According to HSE, monoclinic BiAu₃Te₄ [C2/m, no. 12] (on the lattice of Ag3BiTe4) has a density of electronic states g(E) within roughly 0.2 eV on either side of the Fermi level of 0.224 states/eV per atom.

At the r2SCAN+SOC level, PtBiTe [Pmn21] (on the lattice of PtSbTe) shows a density of electronic states g(E) within roughly 0.2 eV on either side of the Fermi level of 0.516 states/eV per atom.

At the OFR2 level, LiIr [P-6m2] shows a density of electronic states g(E) within roughly 0.2 eV on either side of the Fermi level of 0.643 states/eV per atom, an orientationally averaged unscreened plasma frequency of 7.131 eV, an intraband plasma energy for polarisation parallel to the basal plane of 8.726 eV, a ħω_p,c of 0.500 eV, a direction-averaged ρλ of 7.908 10⁻¹⁶ Ω m² and a resistivity–mean free path product in the basal plane of 5.288 10⁻¹⁶ Ω m².

According to r²SCAN, L21 AlNi₂Ta has a density of electronic states g(E) within roughly 0.2 eV on either side of the Fermi level of 0.546 states/eV per atom and a mean Fermi velocity ⟨vF⟩ of 3.882 10⁵ m/s.

At the SCAN level, L12 CdPt₃ shows a density of electronic states g(E) within roughly 0.2 eV on either side of the Fermi level of 0.918 states/eV per atom.

At the r²SCAN level, MgGe2HgTe4 [P2/m] shows a density of electronic states g(E) within roughly 0.2 eV on either side of the Fermi level of 0.250 states/eV per atom, a G_VRH of 22.08 GPa, a Hill-averaged Young's modulus of 57.91 GPa, a Poisson's ratio (Hill) of 0.311, an aggregate compressional wave velocity VP of 3.457 km/s and a transverse sound velocity vt of the polycrystalline aggregate of 1.811 km/s.

According to TM, Hf2TiNbN4 [P2/m] has a density of electronic states g(E) within roughly 0.2 eV on either side of the Fermi level of 0.389 states/eV per atom.

When FeGe2 (tetragonal Al2Cu type, I4/mcm) at ambient pressure is measured, the ordered moment is 1.2 μB (for Fe). At the rMGGAC level, FeGe2 [I4/mcm] (at 9 GPa) shows a density of electronic states g(E) within roughly 0.2 eV on either side of the Fermi level of 0.336 states/eV per atom, a spin polarization near the Fermi level of -7.06 % and a largest local magnetic moment (spin contribution) of 1.786 μB.

At the v2-sregTM level, tetragonal copper(I) fluoride (CuF) [I4/mmm, no. 139] shows a density of electronic states g(E) within roughly 0.2 eV on either side of the Fermi level of 0.492 states/eV per atom, a mean Fermi velocity ⟨vF⟩ of 2.041 10⁵ m/s, a spin polarization near the Fermi level of -62.04 % and a largest local magnetic moment (spin contribution) of 0.092 μB.

At the mBEEF level, Ta2Ti2GeSi [P4mm] shows a density of electronic states g(E) within roughly 0.2 eV on either side of the Fermi level of 0.510 states/eV per atom.

According to SCAN, BaSbSi [P-6m2] has a density of electronic states g(E) within roughly 0.2 eV on either side of the Fermi level of 0.463 states/eV per atom and a mean Fermi velocity ⟨vF⟩ of 6.887 10⁵ m/s.

According to GGA-PBEsol, NbIr [P4/mmm] (+0.8% biaxial strain in the (110) plane) has a density of electronic states g(E) within roughly 0.2 eV on either side of the Fermi level of 0.829 states/eV per atom, a mean Fermi velocity ⟨vF⟩ of 6.150 10⁵ m/s, a strain energy of 1.896 meV per atom and an average in-plane normal stress (+ tensile, − compressive) of 2.288 GPa.

At the vdW-DF2 level, hexagonal InRuMg₂ [P6₃/mmc, no. 194] shows a density of electronic states g(E) within roughly 0.2 eV on either side of the Fermi level of 0.567 states/eV per atom.

At the HSE level, WPdNi2 [I-4m2] shows a density of electronic states g(E) within roughly 0.2 eV on either side of the Fermi level of 0.474 states/eV per atom and a mean Fermi velocity ⟨vF⟩ of 4.547 10⁵ m/s.

At the r²SCAN level, orthorhombic Zr₄Sn₃HfN₂ [Fmmm, no. 69] (on the lattice of HfTi3Zr4N2) (remark: doubtful) shows a density of electronic states g(E) within roughly 0.2 eV on either side of the Fermi level of 0.450 states/eV per atom.

At the BEEF-vdW level, cubic Au₂Sb [Fm3̄m, no. 225] shows a density of electronic states g(E) within roughly 0.2 eV on either side of the Fermi level of 0.326 states/eV per atom and a mean Fermi velocity ⟨vF⟩ of 8.321 10⁵ m/s.

At the HSE12s level, tetragonal IrRuLaB₂ [I4̄m2, no. 119] (on the lattice of LaRuCoB2) shows a density of electronic states g(E) within roughly 0.2 eV on either side of the Fermi level of 0.185 states/eV per atom.

At the BEEF-vdW level, A15 V3Ir [Pm-3n] shows a density of electronic states g(E) within roughly 0.2 eV on either side of the Fermi level of 0.677 states/eV per atom.

According to GGA-PBEsol, rhombohedral ZnCuBa₂ [R3m, no. 160] (at 1.5 GPa) has a density of electronic states g(E) within roughly 0.2 eV on either side of the Fermi level of 0.839 states/eV per atom and a mean Fermi velocity ⟨vF⟩ of 3.930 10⁵ m/s.

At the r²SCAN level, Cu3PO4 [P-43m] shows a density of electronic states g(E) within roughly 0.2 eV on either side of the Fermi level of 0.214 states/eV per atom.

According to MS-PBEl, MnP-type nickel monosilicide (+2% uniaxial strain along [100]) has a density of electronic states g(E) within roughly 0.2 eV on either side of the Fermi level of 0.235 states/eV per atom, a strain energy of 2.234 meV per atom and an applied uniaxial stress (σ > 0 for tension) of 3.191 GPa.

At the GGA-PBEsol level, rock-salt cadmium selenide (+2.4% biaxial strain in the (110) plane) shows a density of electronic states g(E) within roughly 0.2 eV on either side of the Fermi level of 0.257 states/eV per atom, a mean Fermi velocity ⟨vF⟩ of 4.250 10⁵ m/s, a strain energy of 8.027 meV per atom and an average in-plane normal stress (+ tensile, − compressive) of 2.450 GPa.

According to PBEsol+SOC, Mg3Pt2Au [P4/mmm] has a density of electronic states g(E) within roughly 0.2 eV on either side of the Fermi level of 0.256 states/eV per atom.

At the DFT-LDA level, orthorhombic V₂TiSi₆ [C222, no. 21] shows a density of electronic states g(E) within roughly 0.2 eV on either side of the Fermi level of 0.337 states/eV per atom.